DFT results

At the PBEsol+DMFT level, KRhTeSe [R3m] shows a maximum dynamically screened moment of a d shell in the paramagnetic state of 0.027 μB and a largest instantaneous d-shell magnetic moment of 1.149 μB. At the DFT-LDA level, CoNi4 [Immm, no. 71] (remark: doubtful: it includes the strain energy of another functional's geometry) shows a formation energy from the elements of 0.02 eV/atom. At the PET-MAD-S 1.6 (machine-learned potential) level, SnGe2Pb2 [Cm, no. 8] shows a formation energy from the elements of 0.16 eV/atom. At the PBEsol+U level, Ca3Zn3BiSb2H3 [R3, no. 146] shows a calculated band gap E_g of 0.88 eV. At the MACE-MPA-0+D3(BJ) (machine-learned potential) level, ZrSe2Br2 [C2/m, no. 12] shows a compression modulus of 25 GPa. At the LDA+SOC level, CsAgI2 [P4/nmm, no. 129] shows a harmonic average of the effective mass of holes over crystal directions of 0.645 m_e. According to GGA-PBEsol, TaNbSi2C4 [P3m1] (remark: without LO-TO splitting) has a highest phonon wavenumber at q = 0 (without LO–TO splitting) of 815 cm^-1. At the HSE06 hybrid DFT level, CaPd2SiAs [I4mm, no. 107] shows an elastic stiffness c33 of 165.3 GPa, an elastic stiffness c44 of 45.82 GPa, a Voigt-Reuss-Hill Poisson ratio ν_VRH of 0.356, a v_L (polycrystal) of 4.795 km/s, a transverse sound velocity v_t of the polycrystalline aggregate of 2.270 km/s and a Debye temperature from elastic wave velocities of 290.5 K. According to HSE06 hybrid DFT, HfS2 [Pnma, no. 62] has a calculated band gap E_g of 1.30 eV. As measured, HfS2 (1T octahedral layered, P-3m1) has a band gap of 1.96 eV. At the GGA-PBEsol level, As2GaN3 [P3m1, no. 156] shows a formation energy from the elements of 0.37 eV/atom. According to PET-OMAD-S (machine-learned potential), V3TaRu2 [P4/mmm, no. 123] has a compression modulus of 225 GPa. At the revTPSS level, CuAuTe2 [P3m1] shows a mean atomic volume of 26.7 Å^3/atom. According to MACE-MPA-0 (machine-learned potential), CaCu4Cd [F-43m, no. 216] has a formation energy from the elements of -0.14 eV/atom. At the GGA-PBEsol level, anatase-type SnO2 [I41/amd] shows an ω_max(Γ) of the simulation cell of 724.1 cm^-1. At the PET-OMat-S (machine-learned potential) level, K2Na2OSe [P4mm, no. 99] (-0.8% biaxial strain in the (100) plane) shows a mean atomic volume of 23.2 Å^3/atom. At the Tersoff (force field) level, hexagonal-diamond Ge (+3% uniaxial strain along [1-100]) shows a mean atomic volume of 23.1 Å^3/atom. Measurements on unstrained Ge (Fd-3m) find a volume of 22.63 Å³/atom (298 K, diffraction). According to GGA-PBEsol, InGa3As2Sb2 [R3m, no. 160] (+1.5% biaxial strain in the (11-20) plane) has a lowest zone-center optical phonon frequency (negative if imaginary) of 31.18 cm^-1. At the HSE06 hybrid DFT level, TaNi2Si2 [I4/mmm] shows a DOS near E_F (about ±0.2 eV) of 0.261 states/eV per atom. At the GGA-PBEsol level, ScRhPtIn [I-4m2] shows a Debye temperature from elastic wave velocities of 321.1 K. According to GGA-PBEsol, Cd5SSe4 [I-4m2, no. 119] (remark: doubtful) has a static ε_r of 11.3. According to r2SCAN+rVV10, Ti3S2Te4 [P3m1, no. 156] (at 6 GPa) has a lowest zone-center optical phonon frequency (negative if imaginary) of 35.40 cm^-1. At the r2SCAN+D3(BJ) level, La2RuPd [Amm2, no. 38] shows a calculated band gap E_g of 0.00 eV. According to r2SCAN meta-GGA, In3AlAs3Sb [Pmm2, no. 25] (remark: doubtful: the gap is so narrow that the bands may be inverted) has a m_e* of 0.03 m_e. According to PET-OMat-S (machine-learned potential), Ca2Rh3Co [R-3m, no. 166] has an elastic stiffness c44 of 32.51 GPa, a Voigt-Reuss-Hill Poisson ratio ν_VRH of 0.318, a v_L (polycrystal) of 4.819 km/s, a transverse sound velocity v_t of the polycrystalline aggregate of 2.488 km/s and a Debye temperature from elastic wave velocities of 320.1 K.